DFT (r2SCAN) predicts that IrAgNiCo in #25 (uniaxial strain ε = +1% along [010]) (remark: doubtful) has a frequency of the lowest Γ-point optical mode (negative values denote imaginary frequencies) of 71.83 cm^-1.
r2SCAN+D3(BJ) predicts that gamma-InSe has a frequency of the lowest Γ-point optical mode (negative values denote imaginary frequencies) of 40.49 cm^-1, an orientation-averaged phonon thermal conductivity at 300 K of 8.778 W/m·K, a κL perpendicular to c at 300 K of 12.36 W/m·K, a κph ∥ c at 300 K of 1.607 W/m·K and an average κL at 300 K (isotopically pure) of 8.960 W/m·K. When it is measured, the thermal conductivity is 0.76 W/(m K) (γ, along c), the thermal conductivity is 8.5 W/(m K) (γ, in the basal plane) and the thermal conductivity is 0.76 W/(m K) (along c, 295 K, time-domain thermoreflectance).